Simulation summary

Task: estimate the LDA result for the (010) surface of Na5InO4 (Pmmn) (3.8 Å film).
Answer: E_vac − E_VBM 3.79 eV

Task: estimate the r²SCAN result for the (100) surface of MgSO4 (I-4) (10.4 Å film).
Answer: E_vac − E_VBM 8.62 eV

Task: estimate the rev-vdW-DF2 result for a sheet of Hf₂Se₈TiZr (P2, #3) (2-layer-thick film).
Answer: E_vac − E_VBM 5.54 eV

Q: What does GGA-PBEsol give for the (010) dicalcium silicate surface (C2/c, #15) (11.0 Å thin film)?
A: The E_vac − E_VBM is 6.48 eV.

Q: What does HSE give for the (100) STe₄Zn₅ surface (Imm2, #44) (6.3 Å thin film)?
A: The E_vac − E_VBM is 5.92 eV.

Task: estimate the r²SCAN result for Ni substituting for Li in a sheet of LiH2N (12.5% Ni) (remark: doubtful: the cells may differ in a second way, such as a distortion that only some of them made, so their differences needn't come from the stated change).
Answer: E_vac − E_VBM 3.09 eV

Q: What does r²SCAN+SOC give for the (110) BiIrTh surface (F-43m, #216) (7.2 Å thin film)?
A: The E_vac − E_VBM is 3.60 eV.

Task: estimate the r²SCAN result for the (010) Bi₂F₈Fe surface (C2/m, #12) (7.3 Å thin film).
Answer: E_vac − E_VBM 4.14 eV

Task: estimate the r²SCAN+D3(BJ) result for the (100) Al₃In₂N₅ surface (C2, #5) (3.6 Å thin film).
Answer: E_vac − E_VBM 5.10 eV

Task: estimate the LDA result for the (100) Pb₃SeTe₂ surface (Pmmn, #59) (4.5 Å thin film).
Answer: E_vac − E_VBM 4.70 eV

Q: What does vdW-DF-C09 give for the (010) surface of Cs2CaClI3 (Immm) (12.1 Å film)?
A: The E_vac − E_VBM is 5.28 eV.

Task: estimate the r²SCAN result for the (100) surface of PdTl2Br2Cl4 (I4/mmm) (10.4 Å film).
Answer: E_vac − E_VBM 7.21 eV

Q: What does HSE give for the (010) ClFeO₂Sr surface (C2/m, #12) (7.8 Å thin film) (remark: not the ground state)?
A: The E_vac − E_VBM is 5.60 eV.

Task: estimate the mBEEF result for a sheet of Cl₂GeY₂ (P-3m1, #164) (2-layer-thick film).
Answer: E_vac − E_VBM 4.53 eV

Task: estimate the GGA-PBEsol result for the (001) Ba₂N₃Ta surface (C2/c, #15) (6.6 Å thin film).
Answer: E_vac − E_VBM 3.54 eV

Q: What does HSE give for a (110) film of Fe₅O₈ (thickness ≈ 10 Å, S substituted for the outermost O) (remark: doubtful: the run may have ended in a false, metastable or unconverged electronic or spin state)?
A: The E_vac − E_VBM is 6.09 eV.

Task: estimate the r²SCAN result for the (11-20) CuO₂Sm surface (R-3m, #166) (3.6 Å thin film).
Answer: E_vac − E_VBM 4.45 eV

Task: estimate the LDA result for a sheet of lead iodide (P3m1, #156) (2-layer-thick film).
Answer: E_vac − E_VBM 6.47 eV

Task: estimate the LDA result for a sheet of tin selenide (P2₁/m, #11) (1L) (remark: doubtful: the cells may differ in a second way, such as a distortion that only some of them made, so their differences needn't come from the stated change).
Answer: E_vac − E_VBM 4.34 eV
As measured, SnSe (orthorhombic (GeS-type, Pnma)) has an ionisation energy of 4.92 eV ((100) face, XPS secondary cut-off).

Task: estimate the mBEEF result for the (10-10) surface of LiInSe2 (R-3m) (6.7 Å film).
Answer: E_vac − E_VBM 6.31 eV

Task: estimate the HSE result for a (110) film of Br₆Cs₂NaTi (~8 Å thick) (remark: doubtful: this k-mesh is coarse for a metal).
Answer: E_vac − E_VBM 5.96 eV

Task: estimate the LDA result for the (010) AlHg₂KS₄ surface (I222, #23) (11.2 Å thin film).
Answer: E_vac − E_VBM 6.32 eV

Q: What does HSE give for the (010) scandium(III) telluride surface (P2₁/m, #11) (6.1 Å thin film)?
A: The E_vac − E_VBM is 5.57 eV.

Q: What does LDA give for the (100) AlBN₂ surface (P-4m2, #115) (9.8 Å thin film)?
A: The E_vac − E_VBM is 5.84 eV.

Task: estimate the EV93 result for the (11-20) BeS₃Te₂Zn₄ surface (R3m, #160) (5.9 Å thin film).
Answer: E_vac − E_VBM 5.17 eV

Q: What does r²SCAN give for the (100) CCl₂Eu₂N₂ surface (C2/m, #12) (9.4 Å thin film)?
A: The E_vac − E_VBM is 1.75 eV.

Task: estimate the HSE12 result for the (11-20) F₆MgPb surface (R-3, #148) (8.0 Å thin film).
Answer: E_vac − E_VBM 11.23 eV

Q: What does GGA-PBEsol give for the (110) surface of Ag2SnTe3 (Cmc21) (20.2 Å film)?
A: The E_vac − E_VBM is 4.89 eV.

Task: estimate the HSEsol result for the (010) surface of ScIn2N3 (Immm) (9.3 Å film).
Answer: E_vac − E_VBM 4.61 eV

Task: estimate the HLE16 result for the (010) Cu₂In₂MgS₅ surface (Cm, #8) (7.9 Å thin film).
Answer: E_vac − E_VBM 6.42 eV

Q: What does r²SCAN give for the (010) Br₅Fr₄Rb surface (Immm, #71) (7.3 Å thin film)?
A: The E_vac − E_VBM is 5.82 eV.

Q: What does r²SCAN give for the (010) O₄ScY surface (Cm, #8) (7.1 Å thin film)?
A: The E_vac − E_VBM is 4.55 eV.